When cubic NaSi2 (P4_132, #213) is calculated with r²SCAN, the formation energy is 0.1 eV per atom.
When tetragonal ScZr3C3O (P4/mmm, #123) is calculated with r²SCAN, the formation energy is -1.5 eV per atom.
We ran r²SCAN on HoNbO3 (Ima2) and found that its formation energy is -3.4 eV per atom.
When triclinic Fe8OsAl6Si9 (P-1, #2) is calculated with r²SCAN, the formation energy is -0.3 eV per atom.
We ran r2SCAN+rVV10 on orthorhombic NaBi2 (Cmcm, #63) (treated as non-magnetic) and found that its formation energy is -0.2 eV per atom.
We ran r²SCAN on YBi6S4 (R-3m) and found that its formation energy is -0.6 eV per atom.
We ran r²SCAN on tetragonal SrLa3Mn4Sn4 (P4/nmm, #129) and found that its formation energy is -0.6 eV per atom.
We ran r²SCAN on orthorhombic InAlO3 (Pnma, #62) and found that its formation energy is -2.5 eV per atom.
We ran r²SCAN on orthorhombic MgPo2 (Pnnm, #58) and found that its formation energy is -0.5 eV per atom.
When orthorhombic LuSc2Pt3 (Cmmm, #65) is calculated with r²SCAN, the formation energy is -1.3 eV per atom.
We ran r2SCAN+U on CuFeO2 (Pna21) and found that its formation energy is -1.1 eV per atom. In experiments on CuFeO2 (R-3m), the formation enthalpy is -512.9 kJ/mol (298 K, Kubaschewski's thermochemical tables).
We ran MS2 on orthorhombic Ca3PrGe4 (Pmm2, #25) and found that its formation energy is -0.7 eV per atom.